Computed values

[PBE] Pb3Se2Te in C2/c, -2.4% biaxial strain in the (100) plane: volume = 31.1 Å^3/atom
[PBE] Ge in Ia-3, at 2.5 GPa: volume = 21.1 Å^3/atom; vs measured: Ge (Fd-3m) at ambient pressure: volume = 22.63 Å³/atom (diffraction)
[GFN1-xTB (tight binding)] GeSi4C5 in R3m: directionally averaged hole effective mass (harmonic mean) = 0.917 m0
[LDA] AlAsInP in Pm: avg. NN distance at the As site (4 neighbors) = 2.514 Å
[PBE] Br₃Cs₂I₃Sn₂ in Pmmm, biaxial ε∥ = +0.75%, (001) plane (remark: doubtful): E(ε) − E(0) = 0.662 meV per atom
[MS2] WHf2SiO8 in P2: volume = 10.6 Å^3/atom
[PBE+D3(BJ)] FK in Fm-3m, uniaxially strained by +2% along [001]: calculated minimum direct band gap = 6.088 eV; vs measured: unstrained FK (Fm-3m): optical gap = 9.8 eV (lowest absorption peak)
[vdW-DF-C09] Zn2GaAl3O8 in Cm, -3% uniaxial strain along [001], other dimensions held (remark: doubtful): directionally averaged hole effective mass (harmonic mean) = 1.547 m0
[GFN1-xTB (tight binding)] zinc-blende InAs in F-43m, +1% uniaxial strain along [111] (remark: without LO-TO splitting): ω_max(Γ) = 227 1/cm; vs measured: unstrained InAs (F-43m): highest zone-centre phonon = 216.3 cm⁻¹ (Raman line scan)
[vdW-DF-C09] tetragonal O₃W in P4/ncc, external pressure of 8 GPa: lowest q = 0 optical phonon frequency ν_opt (minus sign if imaginary) = -110.9 1/cm
[PBE] IrNi₇Si₈ in Cm, biaxial ε∥ = +3%, (001) plane: DOS within ~0.4 eV of EF = 0.275 states/eV per atom
[r²SCAN] GaIn₂O₆Sc in R3, (0001) in-plane biaxial strain of +2%, no out-of-plane cell relaxation: electron band mass = 0.27 m0